Calculated properties

r2SCAN gives Ni7PtSi8 (P-1) a volume of 12 Å^3/atom.

r2SCAN+rVV10 predicts that Re2MoAs7 (I4/mmm) (NM calculation) has a volume of 17 Å^3/atom.

As measured, Fe3Ga (Pm-3m) has a volume of 12.45 Å³/atom (diffraction). r2SCAN gives D019 Fe3Ga (P63/mmc) a volume of 12 Å^3/atom.

r2SCAN+U+rVV10 gives NiAgF6 (P-1) a volume of 12 Å^3/atom.

r2SCAN+U gives AuCrO2 (R-3m) a volume of 12 Å^3/atom.

r2SCAN+rVV10 gives Bi3B4Br5 (P1) a volume of 27 Å^3/atom.

r2SCAN+rVV10 gives PbZn11S12 (C2) a volume of 20 Å^3/atom.

r2SCANh predicts that PtBe15Se16 (C2/m) has a volume of 21 Å^3/atom.

r2SCAN gives TaTi3C3Sb2 (P21/m) a volume of 15 Å^3/atom.

r2SCAN predicts that Y2CSe (P63/mmc) has a volume of 20 Å^3/atom.

In experiments on Cu2BaS2 (Pnma), the volume is 19.67 Å³/atom (diffraction). r2SCAN predicts that Cu2BaS2 (Pnma) has a volume of 19 Å^3/atom.

r2SCAN+rVV10 gives In2PtNa (Fm-3m) a volume of 19 Å^3/atom.

When Ca3WO6 (P21/c) is measured, the volume is 12.91 Å³/atom (diffraction). r2SCANh gives Ca3WO6 (P21/c) a volume of 13 Å^3/atom.

r2SCAN predicts that Sc5ON4 (I4/m) has a volume of 11 Å^3/atom.

r2SCAN gives ZnMgLi2P2 (I-42d) a volume of 17 Å^3/atom.

r2SCAN gives Be2B2O5 (Ima2) a volume of 8 Å^3/atom.

HSE06+D3 predicts that AlSe (P63/mmc) has a volume of 24 Å^3/atom.

r2SCAN gives Al2TiN2 (P-6m2) a volume of 11 Å^3/atom.

r2SCAN predicts that ZrLu2CaSeS5 (Cm) has a volume of 25 Å^3/atom.

r2SCAN gives Zr21Mg6C26 (Fm-3m) a volume of 13 Å^3/atom.

r2SCAN gives Zn3Be12Cu8Zr2Sc4 (C2/m) a volume of 12 Å^3/atom.

r2SCAN predicts that Si3O6S (P21) has a volume of 17 Å^3/atom.

r2SCAN gives fully lithiated graphite (LiC6) a volume of 8 Å^3/atom.

Experimentally, Lu2Si2O7 (P41212) has a volume of 11.70 Å³/atom (293 K, diffraction). r2SCAN predicts that Lu2Si2O7 (P41212) has a volume of 12 Å^3/atom.

r2SCAN0 gives Y2NF3 (I-42d) a volume of 14 Å^3/atom.

r2SCAN predicts that Sn4Cu5 (Pmm2) has a volume of 18 Å^3/atom.

r2SCAN+rVV10 predicts that Sr2N (P63mc) has a volume of 29 Å^3/atom.

r2SCAN+rVV10 gives AgInC2O6 (R-3) a volume of 12 Å^3/atom.

r2SCAN+rVV10 predicts that C8O15S (R3) has a volume of 15 Å^3/atom.

In the lab, ZnMoTeO6 (P21212) shows a volume of 13.16 Å³/atom (293 K, diffraction). r2SCAN+rVV10 predicts that ZnMoTeO6 (P21212) has a volume of 13 Å^3/atom.

r2SCAN+rVV10 predicts that Zr4In2C3Bi2 (P-3m1) has a volume of 20 Å^3/atom.

r2SCAN+rVV10 gives Na7O4H (P4/nmm) a volume of 13 Å^3/atom.